CuIr (P-6m2)
functional: PET-OMat-S (machine-learned potential)
bulk modulus: 222 GPa

SbTaAs2Br2 (P3m1), at 4 GPa
functional: PBE+D3(BJ)
density of states within about 0.2 eV of the Fermi level: 0.751 states/eV per atom

MoNi6Si6 (P6/mmm), +2.4% biaxial strain parallel to (0001), zero out-of-plane strain
functional: GGA-PBE
remark: doubtful
density of states within about 0.4 eV of the Fermi level: 0.444 states/eV per atom

Sb2SeTe2, two-dimensional structure, both in-plane lattice constants changed by +1.2%
functional: GGA-PBEsol
remark: doubtful
electron affinity: 4.33 eV

AlGaIn2As4 (R3m), -2.25% [0001] uniaxial strain, lateral dimensions fixed
functional: LDA
energy relative to the unstrained cell: 5.236 meV/atom
uniaxial stress, positive in tension: -2.968 GPa

ordered Ta0.75Nb0.25Ru (I4/mmm), uniaxial strain ∥ [001]: +3.6%
functional: GGA-PBE
density of states within about 0.2 eV of the Fermi level: 0.857 states/eV per atom
uniaxial stress, positive in tension: 7.498 GPa

TaTi (Cmmm), uniaxial strain ∥ [100]: -2.4%
functional: CHGNet 0.3.0 (machine-learned potential)
volume: 17.6 Å³ per atom

In3Ag12Au (Pmmm), +1.6% [010] uniaxial strain, lateral dimensions fixed
functional: r²SCAN
density of states within about 0.4 eV of the Fermi level: 0.280 states/eV per atom
energy relative to the unstrained cell: 1.795 meV/atom
uniaxial stress, positive in tension: 2.007 GPa

Al2GaAs3 (Imm2)
functional: WC
computed smallest direct gap: 1.275 eV

Ag10LaBa (Pmmm)
functional: PBEsol+D3(BJ)
remark: doubtful: it includes the strain energy of another functional's geometry
energy of formation: 0.02 eV per atom

gamma′-Co3W
functional: r2SCAN+rVV10
computed band gap: 0.00 eV

BaCd2P2 (P-3m1)
functional: GGA-PBE
shear modulus (Hill average): 32.16 GPa
Young's modulus (Hill average): 79.75 GPa
elastic constant C11: 99.80 GPa
elastic constant C12: 27.69 GPa
elastic constant C13: 28.77 GPa

ordered Mg0.5Cd0.5Se (P3m1), ordered, space group P3m1, 12% unlike pairs
functional: GGA-PBE
volume: 28.4 Å³ per atom

epsilon-InSe (P-6m2), -0.8% biaxial strain in the (0001) plane
functional: PBE+D3(BJ)
lattice constant a: 4.006 Å
lattice constant c: 16.72 Å
density: 5.541 g/cm³
mean distance to the nearest neighbour: 2.655 Å
shortest distance from In to its first shell of neighbours: 2.654 Å
longest distance from In to its first shell of neighbours: 2.791 Å
observed: unstrained InSe (P-6m2): a = 4.005, c = 16.64 Å (X-ray diffraction); unstrained InSe (phase not stated): density = 5.55 g/cm³

ordered Ga0.5Al0.5P (Pmn2_1)
functional: GGA-PBEsol
static permittivity: 11.6

BC8 carbon, (110)-plane biaxial strain: -2.4%
functional: GGA-PBEsol
mean electron mass: 0.43 electron masses
observed: unstrained C (diamond, Fd-3m): electron mass = 0.386 m_e (single crystal, conductivity, time-resolved cyclotron resonance)

BaSb2O6 (barium antimonate) (P-31m)
functional: r²SCAN
energy of formation: -2.15 eV per atom

Ni2CoLu4 (P-3)
functional: GGA-PBE
largest spin moment on one atom: 0.000 μB

AlGaInAs3 (P3m1)
functional: LDA
volume: 23.9 Å³ per atom

Pb2Sn4S3Se3 (Pm), -0.5% uniaxial strain along [001]
functional: rSCAN
volume: 27.2 Å³ per atom

S (sulfur) (P3_121)
functional: RPBE+D3
remark: doubtful: it relaxed to a cell whose proportions differ from the given one's by over 8%
bulk modulus: 13 GPa
observed: S (orthorhombic, Fddd): bulk modulus = 7.7 GPa

α-germanium telluride (R3m)
functional: GGA-PBEsol
volume: 26.2 Å³ per atom
observed: GeTe (Fm-3m): volume = 26.81 Å³/atom (diffraction)

Bi2FeAlSe6 (R3)
functional: BLYP
remark: doubtful: it includes the strain energy of another functional's geometry
energy of formation: -0.26 eV per atom

Co3Ti3Ge2Si (P-62m)
functional: PW91
density of states within about 0.2 eV of the Fermi level: 0.824 states/eV per atom
spin polarisation near the Fermi level: 4.62 %
largest spin moment on one atom: 0.098 μB

AgLi5Cl6 (C2/m)
functional: LDA
lattice constant a: 18.63 Å
lattice constant b: 3.562 Å
lattice constant c: 6.204 Å
density: 3.037 g/cm³
mean distance to the nearest neighbour: 2.499 Å
β of the conventional cell: 109.3 °

LaHfNO2 (Pmma), on the lattice of LaTiNO2
functional: r²SCAN
mean distance to the nearest neighbour: 2.073 Å
mean distance from the Hf site to its 6 nearest neighbours: 1.988 Å

Fe5Co4Pd (P4/mmm)
functional: LDA
energy of formation: 0.04 eV per atom

ordered Mg0.25Cd0.75O (P3m1)
functional: GGA-PBE
volume: 15.7 Å³ per atom

Pt2PdCoGe2Si2 (I4mm)
functional: GGA-PBE
computed band gap: 0.00 eV

ZrSiC2 (P6_3mc), (0001)-plane biaxial strain: -2.4%
functional: HSEsol
computed band gap: 1.37 eV

ordered Sn0.5Ge0.25Si0.25 (R3m), uniaxial strain ∥ [0001]: -1%
functional: LDA
remark: doubtful
mean Fermi velocity: 4.570 10⁵ m/s

Ga5AlP5As (Cm)
functional: PBE+D3(BJ)
hole mass (harmonic mean over directions): 0.242 m_e